PET-OMAD-S (machine-learned potential) run on MgPb2S2Se (I4/mmm, no. 139) finished: volume = 24.1 Å³/atom
r2SCAN+SOC run on CaZnSi (C2/m) finished: volume = 19.6 Å³/atom
HSEsol run on YPt3P (P4mm, no. 99), (001)-plane biaxial strain: -3% finished: volume = 16.2 Å³/atom
PBEsol run on MgInAlS4 (I-4, no. 82) finished: volume = 23.5 Å³/atom
r2SCAN run on Ag4RhNi (I422, no. 97) finished: volume = 16.5 Å³/atom
mBEEF run on ZrGeO4 (Cmmm, no. 65) finished: volume = 11.1 Å³/atom; vs measured: ZrGeO4 (I41/a): volume = 10.41 Å³/atom (diffraction)
BEEF-vdW run on Ta4Cr3 (P6/mmm, no. 191) finished: volume = 15.6 Å³/atom
HSE06 run on NbRh (P4/mmm), +1.6% biaxial strain in the (100) plane finished: volume = 15.7 Å³/atom; vs measured: unstrained NbRh (P4/mmm): volume = 15.38 Å³/atom (diffraction)
MACE-MPA-0 (machine-learned potential) run on SrTiIrGa (F-43m, no. 216) finished: volume = 18.1 Å³/atom
r2SCAN+rVV10 run on Ca3Nb2O8 (R-3m) finished: volume = 14.2 Å³/atom
rVV10 run on InGa2TeSe2 (P3m1), +3.6% biaxial strain in the (0001) plane finished: volume = 30.5 Å³/atom
LDA run on SnZnS2 (R3m, no. 160), (0001)-plane biaxial strain: +0.75% finished: volume = 22.9 Å³/atom
PET-OMat-S (machine-learned potential) run on Y2In3Ga3N8 (P3m1, no. 156) finished: volume = 15.0 Å³/atom
HSE06 run on ScGaBi2S6 (Pm, no. 6) finished: volume = 25.2 Å³/atom
HSE06 run on monoclinic Cu2GeS3 (Cc, no. 9), (001)-plane biaxial strain: +0.75% finished: volume = 18.8 Å³/atom
HSE06 run on CaLaAu2As2 (P-3m1, no. 164) finished: volume = 23.3 Å³/atom